DFT results

| compound | symmetry | system | observed | method | remark | result |
|---|---|---|---|---|---|---|
| magnesium nitride (Mg3N2) | P6_3/mmc, #194 | - | Mg3N2 (Ia-3): formation enthalpy = -460.66 kJ/mol (298 K) | r²SCAN+D3(BJ) | - | ΔH_f -0.9 eV per atom |
| chromium sulfur bromide (CrSBr) | Pmmn, #59 | - | ordered moment = 3.09 μB (orthorhombic FeOCl-type, for Cr, 1.8 K, neutron powder diffraction) | HISS | - | largest on-site spin moment 2.898 μ_B |
| Sc3Hf2AlRh6 | Immm, #71 | -2.4% biaxial strain in the (010) plane | - | PBEsol | - | near-Fermi-level density of states (DOS, window half-width ≈ 0.4 eV) 0.574 states/eV per atom; E_strain 2.273 meV atom⁻¹; mean biaxial stress (tension positive) -0.289 GPa |
| Ga3PAsSb | Cm | - | - | LDA | doubtful: the gap is so narrow that the bands may be inverted | hole conductivity effective mass (directional harmonic mean) 0.052 mₑ |